According to HSE06, Cu2CdGeSeTe3 [Cm, no. 8] (-0.75% biaxial strain in the (001) plane) has a calculated band gap of 0.73 eV. Experimentally, ZnSe (phase not stated) has a band gap of 2.7 eV (300 K, direct; zincblende and wurtzite not distinguished). At the HSE06 level, ZnSe [Pmmn] shows a calculated band gap of 2.40 eV. At the r2SCAN level, B2NP [Pmn21, no. 31] (+1.8% shear strain between [100] and [010]) shows a calculated band gap of 0.53 eV. According to HSE06, Pd7In [I4/mmm, no. 139] (+2% uniaxial strain along [100]) has a calculated band gap of 0.00 eV. In experiments on WTe2 (6-layer polytype, Pmn21), the band gap is 0.03 eV (film, doped, 2 layers, 10 K, ARPES). According to TASK, WTe2 [R3m] has a calculated band gap of 1.20 eV. According to sX-LDA, CdSiBi2 [I-42d] (+2% uniaxial strain along [100]) has a calculated band gap of 0.00 eV. According to GW (G0W0 from r²SCAN), KZnSO4F [C2/c, no. 15] has a calculated band gap of 7.35 eV. At the WC level, Y4Sc2C3 [C2/m, no. 12] shows a calculated band gap of 0.00 eV. At the DD-r²SCANH level, LuFCl2 [C2/c, no. 15] shows a calculated band gap of 7.97 eV. According to HSE06, barium aluminum tantalate [Fm-3m, no. 225] (at 4 GPa) has a calculated band gap of 5.21 eV. At the r²SCAN+rVV10 level, PtCoSi [P4/nmm, no. 129] shows a calculated band gap of 0.00 eV. At the DD-PBE0+SOC level, AcHgO6I [P312, no. 149] shows a calculated band gap of 3.89 eV. According to HSE06, CuAl3As2Te2 [P-4m2, no. 115] has a calculated band gap of 1.62 eV. Experiment gives unstrained MgTe (F-43m) a band gap of 3.6 eV. According to PBEsol, NiAs-type MgTe [P63/mmc] (+0.5% biaxial strain in the (0001) plane) has a calculated band gap of 0.80 eV. At the OFR2 level, GaAlB2As4 [Amm2, no. 38] shows a calculated band gap of 0.72 eV. At the HSE06 level, MnRuAl [P4/nmm, no. 129] shows a calculated band gap of 0.00 eV. At the TM level, ZrAgZn2 [P4/mmm] shows a calculated band gap of 0.00 eV. At the evGW@r²SCAN level, CdHgSSe [Pmm2, no. 25] shows a calculated band gap of 0.64 eV. According to PBEsol, Sc2AlGa [Amm2, no. 38] has a calculated band gap of 0.00 eV. At the MS-PBEl level, VTaAl6 [P4/mmm, no. 123] shows a calculated band gap of 0.00 eV. At the HSE06 level, Ba2La2InGa3Al4 [I4mm, no. 107] shows a calculated band gap of 0.00 eV. According to rVV10, Sn2SSeTe2 [Pm, no. 6] (remark: doubtful: it relaxed to a cell whose proportions differ from the given one's by over 8%) has a calculated band gap of 0.00 eV. At the HISS level, BaSrAg2PAs [Imm2, no. 44] shows a calculated band gap of 0.98 eV. At the SCAN+rVV10 level, Ir2RhAl3 [Cmmm] (-1% biaxial strain in the (001) plane) shows a calculated band gap of 0.00 eV.